CaYGa4 (#191) was studied in r2SCAN meta-GGA, where its unscreened Drude plasma energy equals 3.56 eV, its smallest principal Drude plasma energy ħω_p equals 2.24 eV, its energy of the lowest plasmon mode equals 13.56 eV, its solar absorptivity of the opaque material equals 51 %, its luminous transmittance of a 10 nm thick film equals 29 % and its bandwidth of hyperbolic dispersion equals 0.00 eV.
Within r2SCAN meta-GGA, Sr2LaMg (P4mm) is found to have an unscreened Drude plasma energy of 1.78 eV, a smallest principal Drude plasma energy ħω_p of 0.80 eV, an energy of the lowest plasmon mode of 9.05 eV, a negative of the ratio of the real to the imaginary part of the permittivity at 633 nm of 0.64, a solar absorptivity of the opaque material of 40 % and a luminous transmittance of a 10 nm thick film of 41 %.
Within r2SCAN meta-GGA, MnPd4Pt (#65) is found to have a n(Mn 3d) per atom summed over filled states of 5.4, an occupied Mn 3d band center relative to the Fermi level of -2.78 eV, a n(Pd 4d) per atom summed over filled states of 9.3, an occupied Pd 4d band center relative to the Fermi level of -2.67 eV, a n(Pt 5d) per atom summed over filled states of 9.0 and an occupied Pt 5d band center relative to the Fermi level of -3.08 eV.
gamma-TiCu (#129) was studied in r2SCAN meta-GGA, where its wavelength of the dip in R(λ) equals 420 nm and its reflectance at the dip equals 45 %.
Within r2SCAN+rVV10 shifted to the HSE06 gap, Sn4SiTe6 (#9) is found to have a long-wavelength index of refraction of 3.86, an electronic part of the relative permittivity (εel) of 14.9, a n(589 nm) of 3.93, an optical anisotropy Δn in the long-wavelength limit of 0.842, a birefringence (λ = 589 nm) of 0.415 and a direct optical absorption onset E_onset at 1 μm⁻¹ of 1.09 eV.
Within r2SCAN+U shifted to the HSE06 gap, NaFeCr2O8 (#12) is found to have a direct optical absorption onset E_onset at 1 μm⁻¹ of 3.32 eV, a calculated onset energy in excess of the band gap Eg of 0.22 eV, a direct optical absorption onset E_onset at 10 μm⁻¹ of 3.41 eV, an absorption coefficient at 589 nm from direct transitions of 0.00 per μm and an ideal solar cell efficiency η (thickness L = 0.5 μm, direct absorption) of 2.3 %.
Within HSE06 hybrid DFT, BiAl2Te4 (I4/m) is found to have a maximum magnitude of the atomic-sphere moment μ(Bi) of 0.45 μB.
ScMgPd4Ga2 (#166) was studied in r2SCAN meta-GGA, where its DOS at the Fermi level equals 0.34 per eV per atom.
Ca2MgZn (P4/mmm) was studied in r2SCAN meta-GGA, where its volume-normalised absorption cross-section of a small spherical particle in water over 400–700 nm equals 31 μm²/μm³ and its volume-normalised absorption cross-section of a small spherical particle in water over 700–1350 nm equals 9.0 μm²/μm³.
In the lab, NaCuZrSe3 (Pnma) shows an optical gap of 1.0 eV (at an unstated temperature, by diffuse reflectance, on a powder) and a band gap of 1.0 eV (powder, diffuse reflectance). NaCuZrSe3 (#62) was studied in HSE06 hybrid DFT, where its calculated Eg^dir equals 1.04 eV and its calculated E_gap with SO coupling equals 1.02 eV.
Within r2SCAN meta-GGA, Sc2Hf2Rh3 (#166) is found to have a ⟨V_Bader⟩(Sc) of 12.3 Å^3, a ⟨V_Bader⟩(Hf) of 14.2 Å^3 and a ⟨V_Bader⟩(Rh) of 26.5 Å^3.
double perovskite La2FeCrO6 (#14) was studied in r2SCAN+U, where its modulus of rigidity (G) equals 89.5 GPa, its Young's modulus equals 230 GPa, its Poisson's ratio equals 0.29, its ρ_calc equals 6.65 g/cm^3, its bulk modulus B equals 179 GPa and its universal elastic anisotropy (AU) equals 0.06.
Y6SbP2S3 (#12) was studied in r2SCAN meta-GGA, where its modulus of rigidity (G) equals 55.9 GPa, its Young's modulus equals 138 GPa, its Poisson's ratio equals 0.23, its ρ_calc equals 4.84 g/cm^3, its bulk modulus B equals 84.8 GPa and its universal elastic anisotropy (AU) equals 0.61.
Sr3Mg7Pt4 (#12) was studied in r2SCAN meta-GGA, where its C44 equals 33.5 GPa, its C55 equals 20.0 GPa, its C66 equals 33.2 GPa, its C15 equals -3.3 GPa, its C25 equals 1.5 GPa and its C35 equals 2.0 GPa.
TiRh3Al2 (#123) was studied in r2SCAN meta-GGA, where its formation energy per atom equals -1.0 eV atom⁻¹.
Fe7PtN2 (#225) was studied in r2SCAN + spin-orbit coupling, where its orbital moment of Pt for a-axis magnetisation equals 0.108 μB and its orbital moment of N for a-axis magnetisation equals 0.002 μB.
Within r2SCAN meta-GGA, yttrium dialuminide (#227) is found to have a plasma frequency of 3.70 eV, an RMS Fermi velocity of 4.25 ×10⁵ m/s and a figure of merit ρ0λ of 17.5 ×10⁻¹⁶ Ω m².
Within r2SCAN+rVV10 shifted to the HSE06 gap, PdMo(NH3)4O4 (#141) is found to have a long-wavelength index of refraction of 1.73, an electronic part of the relative permittivity (εel) of 3.01, a n(589 nm) of 1.76, an optical anisotropy Δn in the long-wavelength limit of 0.055, a birefringence (λ = 589 nm) of 0.060 and an Abbe coefficient of 39.
Ba2La3Cu2CmO10 (#38) was studied in r2SCAN shifted to the HSE06 gap, where its direct optical absorption onset E_onset at 1 μm⁻¹ equals 4.00 eV, its calculated onset energy in excess of the band gap Eg equals 0.57 eV, its direct optical absorption onset E_onset at 10 μm⁻¹ equals 4.22 eV, its absorption coefficient at 589 nm from direct transitions equals 0.00 per μm and its ideal solar cell efficiency η (thickness L = 0.5 μm, direct absorption) equals 0.0 %.
Ca3C3Se (#187) was studied in r2SCAN shifted to the HSE06 gap, where its long-wavelength index of refraction equals 2.33, its electronic part of the relative permittivity (εel) equals 5.43, its n(589 nm) equals 2.55, its optical anisotropy Δn in the long-wavelength limit equals 0.549, its birefringence (λ = 589 nm) equals 0.856 and its direct optical absorption onset E_onset at 1 μm⁻¹ equals 2.77 eV.
SrAl2SnS6 (#15) was studied in r2SCAN+rVV10, where its band gap pressure coefficient equals 22.7 meV/GPa, its calculated derivative of the band gap with respect to ln V equals -1.27 eV, its calculated logarithmic volume derivative of the minimum direct bandgap equals -0.76 eV and its bulk modulus B equals 56.1 GPa.
CuAl5Se8 (#5) was studied in r2SCAN meta-GGA, where its formation energy per atom equals -0.9 eV atom⁻¹.
Within r2SCAN meta-GGA, LaMg2Au2Ge2 (#166) is found to have a La 5d partial density of states at the Fermi level per eV per La atom of 0.54, a La 4f partial density of states at the Fermi level per eV per La atom of 0.092, an Au 5d partial density of states at the Fermi level per eV per Au atom of 0.042, a Ge 4s partial density of states at the Fermi level per eV per Ge atom of 0.014 and a Ge 4p partial density of states at the Fermi level per eV per Ge atom of 0.19.
Within r2SCAN meta-GGA, TiV2W5 (#139) is found to have a ⟨V_Bader⟩(Ti) of 9.3 Å^3, a ⟨V_Bader⟩(V) of 10.4 Å^3 and a ⟨V_Bader⟩(W) of 18.2 Å^3.
SrRhSn2 (Cmcm) was studied in r2SCAN meta-GGA, where its DOS at the Fermi level equals 0.43 per eV per atom.
Within r2SCAN meta-GGA, In4Sn5Bi (#123) is found to have an EFG Vzz (Bi) of -5.52 ×10²¹ V/m², an asymmetry parameter η of the Bi EFG tensor of 0.00, a magnitude of CQ(Bi) of 56.3 MHz and a highest zero-field quadrupole resonance frequency of the Bi nuclei of 9.38 MHz.
Within r2SCAN meta-GGA, Ti4Ta2Nb2Mo (#2) is found to have a n(Mo 4d) per atom summed over filled states of 5.5 and an occupied Mo 4d band center relative to the Fermi level of -1.84 eV.
Within r2SCAN meta-GGA, TaFeRuGa (#216) is found to have an energy above hull (E_hull) of 66 meV/atom, a cohesive energy (E_coh) of 5.80 eV atom⁻¹, a ρ_calc of 12.38 g/cm^3 and a formation energy with SOC of -0.368 eV atom⁻¹.
Within r2SCAN+U, Cs4CaNi3F12 (R-3m) is found to have an average electron effective mass of 46.00 m₀.
Within r2SCAN meta-GGA, RbBaZnF6 (#74) is found to have an electron effective mass along c of 16 m₀ and an electron effective mass along [010] of 35 m₀.
Within r2SCAN+rVV10, CsFe2S3 (#63) is found to have a K0 of 21 GPa.
Sr2CaCl6 (#136) was studied in r2SCAN + spin-orbit coupling, where its r2SCAN+SOC band gap equals 6.05 eV.